* trigonal CdHgSe$_{2}$(11$\bar{2}$0) surface [P3m1], slab thickness = 4.3 Å: DFT-PBEsol ionization energy 5.64 eV
* tetragonal Bi$_{2}$O$_{2}$Te(101) surface [I4/mmm], slab thickness = 7.6 Å: DFT-r2SCAN ionization energy 4.33 eV
* orthorhombic CaSnSr(010) surface [Pnma], slab thickness = 10.3 Å: HSE06@PBE ionization energy 3.08 eV
* orthorhombic Al$_{5}$NP$_{4}$(100) surface [Imm2], slab thickness = 7.5 Å: HSE06@PBE ionization energy 6.15 eV
* 2H-GeSi(11$\bar{2}$0) surface, d$_{slab}$ = 5.9 Å, hydrogen termination: HSE06@PBE ionization energy 5.49 eV
* Ge2Sb2Se5 [P-3m1], sheet, 1 layer: rev-vdW-DF2 ionization energy 5.48 eV
* trigonal Cd$_{5}$MgS$_{5}$Se(10$\bar{1}$0) surface [P31m], slab thickness = 6.2 Å: r²SCAN+D3(BJ)-ATM ionization energy 6.31 eV
* monoclinic Cd$_{3}$MgS$_{2}$Se$_{2}$(010) surface [Cm], slab thickness = 8.4 Å: DFT-PBEsol ionization energy 6.03 eV
* monoclinic BiSb(001) surface [P2/c], slab thickness = 6.4 Å: DFT-PBE ionization energy 3.69 eV
* HfZr2TiS8 [Amm2], sheet, 1 layer: PBE+D3(BJ) ionization energy 6.43 eV
* CdCl2, In substituting for Cd in a sheet, 14.3% In: HSE06@PBE ionization energy 5.75 eV
* delafossite CuGaO$_{2}$(11$\bar{2}$0) surface, slab thickness = 4.5 Å: B3LYP+D3(BJ) ionization energy 5.62 eV
* K4NaCl5 [C2/m], (100) surface, 12.8 Å film: PBE+D3(BJ) ionization energy 4.82 eV
* tetragonal InLiO$_{2}$(001) surface [I4$_{1}$/amd], slab thickness = 9.3 Å: DFT-r2SCAN ionization energy 5.35 eV
* rhombohedral AlGaP$_{2}$(11$\bar{2}$0) surface [R3m], slab thickness = 5.8 Å: DFT-PBEsol ionization energy 5.56 eV
* SrTe, (110)-cut slab, thickness ~9 Å, Ba replacing the outermost Sr atoms: DFT-PBEsol ionization energy 3.94 eV
* monoclinic Hf$_{2}$S$_{6}$Ti [C2/m], nanosheet, 1-layer-thick film: rev-vdW-DF2 ionization energy 6.31 eV
* rhombohedral MgS$_{5}$Zn$_{4}$(11$\bar{2}$0) surface [R3m], slab thickness = 7.8 Å: LDA+U ionization energy 6.58 eV
* Bi$_{2}$S$_{3}$, nanosheet: DFT-HSE06 ionization energy 6.93 eV
* GeH, point defect $\mathrm{V_{Ge}}$ (q = 0) in a sheet, calculated in a cell of 36 atoms: rSCAN ionization energy 5.15 eV
* orthorhombic Sb$_{2}$Se$_{3}$ [Pnma], nanosheet, thickness of 2 layers: vdW-DF-cx ionization energy 5.02 eV [expt.: Sb2Se3 (orthorhombic, Pbnm setting, Pnma): ionisation energy 5.13 eV ((100) face, XPS valence band edge and secondary electron cut-off)]
* chalcopyrite CuGaSe$_{2}$(110) surface, slab thickness = 8.0 Å: DFT (LDA) ionization energy 5.46 eV
* tetragonal GeSc$_{2}$Te$_{4}$(100) surface [I$\bar{4}$m2], slab thickness = 5.9 Å: DFT-PBE ionization energy 5.00 eV
* ScGaAlN3 [Imm2], (010) surface, 4.4 Å film: optB88-vdW ionization energy 4.57 eV